Formula; Space group; System; Theory; Remark; Result; experiment
YSc5N6; P2/m; -; mBJ; doubtful; CBM effective mass 0.31 m0; -
Li2TaSbO6; R-3; (11-20) surface, 10.4 Å film; DFT (r2SCAN); -; surface formation energy 1.51 J m⁻²; -
Zr2NbC2N; P-3m1; -; AM05; doubtful: it includes the strain energy of another functional's geometry; formation energy -1.27 eV/atom; -
HgZnSeTe; R3m; (11-20) surface, 6.6 Å film; DFT (r2SCAN); doubtful: it includes the strain energy of another functional's geometry; surface formation energy 0.18 J m⁻²; -
InGa2Al9N12; P31m; -; DFT (PBEsol); -; volume per atom 11.0 Å3/atom; -
In2TeSe; C2/m; 2D sheet, 2-layer-thick film; r2SCAN+D3(BJ); doubtful: two programs disagree under rev-vdW-DF2; CBM effective mass 0.40 m0; -
(001)-oriented Ni3Sn2 surface; Pnma; 8.2 Å thick; PW91; -; E_vac − E_F 4.44 eV; -
rhombohedral Sb; R-3m; (11-20) surface, 15.1 Å film; DFT (PBE); doubtful: it includes the strain energy of another functional's geometry; surface formation energy 0.36 J m⁻²; -
FeNiHf2O6; R3; -; DFT (PBEsol); -; maximum site-projected spin moment 3.657 μB; -
HfGeO4; I4_1/a; -; DFT (PBEsol); -; "unit cell dimension a 4.853 Å; cell parameter along the c axis 10.48 Å"; a = 4.862, c = 10.497 Å
(100)-oriented YSc4N5 surface; C2/m; 4.7 Å thick; DFT (PBE); -; surface formation energy 3.04 J m⁻²; -
CoIr2; C2/c; (001) surface, 4.3 Å film; DFT (PBEsol); doubtful; magnetic moment 0.54 μ_B/atom; -
CuAl2-type Ta2Ni; I4/mcm; (101) surface, 7.7 Å film; DFT (PBE); -; surface formation energy 2.70 J m⁻²; -
ScNb2VB4; Amm2; -; RPBE; -; calculated energy band gap 0.00 eV; -
TaNb2MoAl12; Pmmm; Ge_Al (site 6 of 6), Ge doping level: 8.33%; DFT (PBEsol); -; mean density of states in a window of roughly ±0.4 eV centred on E_F 0.403 states/eV per atom; -
(101)-oriented Ba3Sc2O6 surface; I4/mmm; 12.1 Å thick; DFT (PBEsol); -; electron affinity χ 1.74 eV; -
Sb2Te3; R-3m; 2D sheet, 3-layer-thick film; PBE+D3(BJ); -; electron affinity χ 4.29 eV; -
(010)-oriented MoPt2-type VNi2 surface; -; 5.3 Å thick; DFT (r2SCAN); -; E_vac − E_F 4.48 eV; -
Sn3GeO8; Immm; neutral H_i, 24-atom supercell; DFT (PBE); -; maximum host-atom displacement 0.318 Å; -
(010)-oriented HfRuTiN3 surface; Imm2; 4.1 Å thick; rev-vdW-DF2; -; E_vac − E_F 3.97 eV; -
(010)-oriented YCoC2 surface; Amm2; 6.8 Å thick; DFT (PBE); -; surface formation energy 2.34 J m⁻²; -
GeSi2C2Sn; I-4m2; -; DFT (r2SCAN); doubtful: it includes the strain energy of another functional's geometry; formation energy 0.43 eV/atom; -
Lu2SeS; P4/mmm; -; DFT (PBE); -; "calculated density 9.120 g/cm³; average nearest-neighbor distance ⟨d_NN⟩ 2.758 Å; mean bond length at the S site for 6-fold coordination 2.758 Å; mean bond length at the Se site for 6-fold coordination 2.758 Å"; -
(10-10)-oriented Ti2Ga surface; P6_3/mmc; 11.6 Å thick; LDA (VWN); doubtful: it includes the strain energy of another functional's geometry; surface formation energy 2.49 J m⁻²; -
(11-20)-oriented YInTeSe surface; R3m; 4.2 Å thick; DFT (PBEsol); -; ionisation energy 5.01 eV; -
(100)-oriented TiSiO4 surface; Cmmm; 6.2 Å thick; DFT (PBEsol); -; ionisation energy 7.83 eV; -
(010)-oriented SnSiO4 surface; Cmmm; 12.9 Å thick; HSE06@PBE; -; ionisation energy 8.60 eV; -
(11-20)-oriented Ca2PI surface; R-3m; 12.9 Å thick; AM05; -; calculated lowest direct bandgap 1.592 eV; -
GaAlAs2; P3m1; -; DFT (PBEsol); -; volume per atom 22.8 Å3/atom; -
(11-20)-oriented Tl2VCS surface; P-6m2; 3.5 Å thick; DFT (r2SCAN); -; surface formation energy 0.63 J m⁻²; -
Na2NiAlF7; Imma; -; DFT (PBEsol); -; formation energy -2.78 eV/atom; -
ZrPt3Si4; Pm; neutral V_Pt (site 1 of 3), 32-atom simulation cell, with respect to the elemental phases; DFT (r2SCAN); -; defect formation energy 1.27 eV; -